Calculated properties

matlockite-type BaFCl, +3.6% [001]/[110] shear strain by HLE16 → calculated Eg (direct) 6.851 eV
coesite (silicon dioxide), (010)-plane biaxial strain: +1%, cell clamped out of plane by HSE06 → calculated Eg (direct) 7.677 eV [observed: unstrained SiO2 (P42/mnm): optical gap = 8.75 eV (single crystal, 290 K, optical absorption threshold)]
KSbS (P21/m) by LDA → calculated Eg (direct) 0.494 eV
BiLi₄RbCsSb (#25) by MN15 → calculated Eg (direct) 1.816 eV
Sn₃AsO₄F₃ (#146) by DD-r²SCANH → calculated Eg (direct) 5.911 eV
strontium gold bismuth oxide Sr₂AuBiO₆ (#12), -0.8% equibiaxial strain in (010) by HISS → calculated Eg (direct) 3.701 eV
hafnium germanate (#65), (001)-plane biaxial strain: +3%, cell clamped out of plane by GW (G0W0@r²SCAN) → calculated Eg (direct) 3.389 eV
GaAl2BAs4 (P3m1), on the lattice of GaAl2BP4 by HSE06 → calculated Eg (direct) 1.021 eV